formula & symmetry & case & method & remark & result & lab value \\
\hline
MgCr2S4 & Fd-3m & - & GGA-PBEsol & - & volume per atom 18.2 Å³ per atom & - \\
ordered ZnSn0.5Ge0.5O3 & C2/m & uniaxial strain ∥ [001]: +1% & rigid-ion Morse (force field) & - & strain energy 0.877 meV per atom; uniaxial stress σ (positive in tension) 2.403 GPa & - \\
CaZn2NSb & Pmmm & under 3 GPa pressure & revTPSS & - & calculated energy band gap 0.00 eV & - \\
Li6BiAsO8 & P2 & - & HSE06@PBE & - & calculated minimum vertical band gap 3.637 eV & - \\
rock-salt yttrium monoantimonide & - & - & GGA-PBEsol & - & DOS near EF (about ±0.2 eV) 0.149 states/eV per atom; Tm 2201 K; average band velocity magnitude at EF 7.428 10⁵ m/s & melting point = 2583 K (congruent melting) \\
2H-tungsten(IV) selenide & P63/mmc & +0.5% (0001) biaxial strain & GFN1-xTB (tight binding) & - & volume per atom 19.0 Å³ per atom & unstrained WSe2 (P63/mmc): volume = 20.15 Å³/atom (diffraction) \\
Tl2Y2S3O & Pm & - & WC & - & calculated minimum vertical band gap 1.828 eV & - \\
Cu2InScO4 & C2/m & same cell size and shape as Cu2InAlO4 & AM05+U & - & effective mass of electrons 0.47 m₀ & - \\
AuZnH2 & P4/mmm & - & PET-OMAD-S (machine-learned potential) & doubtful: it relaxed to a cell whose proportions differ from the given one's by over 8% & bulk modulus B 56 GPa & - \\
Ti2CoCu & P4/mmm & - & EAM (force field) & - & bulk modulus B 121 GPa & - \\
ordered W0.5Mo0.5Ge0.5Si1.5 & Cm & - & GGA-PBEsol & - & volume per atom 13.7 Å³ per atom & - \\
CrAsS4 & - & two-dimensional (2D) nanosheet & HSEsol & not the ground state & largest atomic spin magnetic moment 3.061 μ_B & - \\
AlBNP & P3m1 & +2% (0001) biaxial strain & LDA & - & volume per atom 11.5 Å³ per atom & - \\
MgCd2Se3 & Imm2 & - & PBEsol+D3(BJ) & - & calculated energy band gap 1.09 eV & - \\
CdZnSi & P-6m2 & under 4 GPa pressure & GGA-PBEsol & - & DOS near EF (about ±0.2 eV) 0.366 states/eV per atom & - \\
TiWO5 & Pm & - & PET-OMat-S (machine-learned potential) & - & volume per atom 13.4 Å³ per atom & - \\
Al3P2As & P3m1 & -3.6% biaxial strain in the (0001) plane & GFN1-xTB (tight binding) & - & volume per atom 20.4 Å³ per atom & - \\
ordered Sn0.125Ge0.125Si0.75 & P-42m & uniaxial strain ∥ [110]: +1.5% & GGA-PBE & - & volume per atom 22.7 Å³ per atom & - \\
ordered MoS0.5Se1.5 & P3m1 & - & LDA & doubtful: it includes the strain energy of another functional's geometry & energy per atom referenced to the P-6m2 atomic arrangement -2.093 meV per atom & - \\
hexagonal close-packed zinc metal & - & uniaxial strain ∥ [0001]: +1% & PBE+D3(BJ) & - & volume per atom 14.5 Å³ per atom & unstrained Zn (P63/mmc): volume = 15.21 Å³/atom (diffraction) \\
PbMgO2 & - & two-dimensional (2D) nanosheet & GGA-PBE & - & nearest-neighbor distance averaged over all atoms 2.058 angstrom; vertical height h between the lowest and highest atoms 6.726 angstrom; a-axis lattice constant 4.731 angstrom; unit-cell parameter b 5.097 angstrom; Pb-site bond length averaged over the 4 nearest neighbours 2.395 angstrom & - \\
In3AlGa2P3As3 & P31m & P31m configuration, 67% heteroatomic pairs & GGA-PBE & - & volume per atom 25.0 Å³ per atom & - \\
PbCaNb2O6 & P4/mmm & - & SevenNet-0 (machine-learned potential) & - & lowest optical phonon frequency at Γ (imaginary shown as negative) -56.43 1/cm & - \\
CuNbO3 & R-3c & - & LDA (VWN) & - & calculated energy band gap 0.37 eV & CuNbO3 (phase not stated): band gap = 2.0 eV (approximate) \\